Within HSEsol, GeSbF5 (space group P1) is found to have a calculated smallest direct gap of 5.507 eV.

Within HSE06+D3, AgH4NS4W (space group I-4) is found to have a calculated smallest direct gap of 2.843 eV and a median energy of the optical transitions of 6.311 eV.

Experiment gives BN (hexagonal (h-BN), P63/mmc) a smallest direct gap of 6.45 eV (film, doped, 300 K, photocurrent excitation spectroscopy). Within DFT-HSE06, r-BN (space group R3m) (+1.5% shear strain between [1-100] and [11-20]) is found to have a calculated smallest direct gap of 6.109 eV.

Br6HgSbTl (space group P312) was studied in DFT-PBEsol, where its calculated smallest direct gap equals 2.029 eV.

Within DFT-HSE06, vacancy-ordered double perovskite Cs2TeCl6 (space group Fm-3m) is found to have a calculated smallest direct gap of 3.705 eV, a shear modulus (Hill average) of 4.79 GPa, a Young's modulus (Hill average) of 12.14 GPa, an elastic constant C11 of 14.05 GPa, an elastic constant C12 of 5.94 GPa and an elastic constant C44 of 5.36 GPa.

Within HSEsol, RbS4Sc2Tl (space group P-6m2) is found to have a calculated smallest direct gap of 3.092 eV.

C6H7NSe3 (space group P21/m) was studied in HISS, where its calculated smallest direct gap equals 2.054 eV.

A free-standing 2D crystal of GeSe6Sn2 (under an in-plane biaxial strain of +0.5%) was studied in DFT-PBEsol, where its calculated smallest direct gap equals 0.353 eV.

Ag3AsS4 (space group Pmn21) ([100]–[010] shear strain: +4.5%) was studied in DFT-HSE06, where its calculated smallest direct gap equals 1.699 eV, its hole mass (harmonic mean over directions) equals 0.975 m_e, its energy relative to the unstrained cell equals 1.926 meV/atom and its shear stress equals 0.597 GPa.

Within DFT-HSE06, Al3BInN5 (space group R3m) is found to have a calculated smallest direct gap of 2.333 eV.

Within HSE06@PBE, Br6K2Pt (space group P4/mnc) is found to have a calculated smallest direct gap of 2.411 eV.

Within DD-r2SCANH, Cs2SH2Br4 (space group I4/mmm) is found to have a calculated smallest direct gap of 2.268 eV.

Cu3La3Sb4 (space group I-43d) (biaxial ε∥ = +1.5%, (110) plane) was studied in PBE0, where its calculated smallest direct gap equals 1.091 eV and its median energy of the optical transitions equals 3.289 eV.

C2H10N2O5 (space group P21212) was studied in DD-r2SCANH, where its calculated smallest direct gap equals 7.753 eV.

Al2RuTi (space group F-43m) (biaxial ε∥ = +2.25%, (111) plane) was studied in ωB97X, where its calculated smallest direct gap equals 4.389 eV.

Measurements on SiC (3C, F-43m) find a smallest direct gap of 6.0 eV (298 K). 87R-SiC (space group R3m) was studied in DFT-PBEsol, where its calculated smallest direct gap equals 2.990 eV.

Within HSE06@PBE, AlInMgS2Te2 (space group C2) (in the unit cell of CdAlInS2Te2) is found to have a calculated smallest direct gap of 2.202 eV.

Within HSE06+D3, Sc4S2TeSeCl4 (space group Cm) is found to have a calculated smallest direct gap of 1.783 eV.

Within DFT-r2SCAN, Ba2S2Te2Zr (space group I4/mmm) (ε_[001] = -1.5%, uniaxial) is found to have a calculated smallest direct gap of 0.258 eV.

Measurements on O2Sn (P42/mnm) find a band gap of 3.5 eV (approximate). O2Sn (space group Pbca) was studied in DFT-HSE06, where its calculated smallest direct gap equals 3.022 eV.

Within mBJ, xenotime-type O4PSc (ε_[100] = +0.8%, uniaxial) is found to have a calculated smallest direct gap of 5.850 eV.

Within GW (G0W0@HSE06), Be4Cd2Se3Te3 (space group P3m1) is found to have a calculated smallest direct gap of 1.710 eV.

BaO8Pd4 (space group R-3m) was studied in HISS+SOC (remark: doubtful), where its calculated smallest direct gap equals 0.729 eV.

orthorhombic LaO4Ta (ε_[100] = -3%, uniaxial) was studied in DFT-HSE06, where its calculated smallest direct gap equals 5.365 eV.